First-principles data

## AgCaFS in Pccm, no. 49, Na-for-Ca substitution (Na_Ca)
a hydrogen-like model (on r2SCAN+rVV10's band mass) results
remark: a hydrogen-like estimate
dopant acceptor ionisation energy from the valence-band edge: 0.04 eV
deepest defect energy level (above the VBM or below the CBM, whichever is closer): 0.04 eV

## Ba2GeO6Ti in Pm-3m, no. 221
r2SCAN+rVV10 results
volume per atom: 12.2 A^3/atom

## GaAsO3 in C2/c, (111) surface
r2SCAN+rVV10 results
surface formation energy: 0.65 J/m^2

## Sr4WO7 in P21, (100) surface
r2SCAN results
surface formation energy: 0.91 J/m^2

## BaO5Si2 in P21/c, no. 14
r2SCAN results
volume per atom: 11.8 A^3/atom
measured: BaO5Si2 (Pnma): volume 15.05 Å³/atom (diffraction)

## Ga3Ni2Pt in Cmmm, no. 65, element: He
r2SCAN results
calculated energy gap E_g of the helium-filled host: 0.00 eV

## LiO2Pr in P21/c, no. 14
r2SCAN+rVV10, without spin-orbit coupling, averaged at 300 K, over all directions results
average effective mass of holes: 1.77 m₀

## Hf31O64Ru in P-42m, no. 111
HSE06 results
calculated E_gap: 3.54 eV

## NdRuSi2 in P21/m
r2SCAN results
bulk modulus K: 133 GPa

## MgWN2 in P63/mmc, elements: metals
r2SCAN results
lowest antisite pair formation energy: 6.60 eV

## orthorhombic B3Ni4
PBEsol results
ρ_calc: 7.77 g/cm³
formation energy with respect to competing phases: -20 meV/atom
total DOS at the Fermi energy: 0.41 per eV per atom
measured: density 7.55 g/cm³ (o-B3Ni4, orthorhombic)

## FeAl5B3As8O32(AsO4) in C2
r2SCAN+U results
remark: the magnetic order is undecided
magnetic moment: 0.09 μB per atom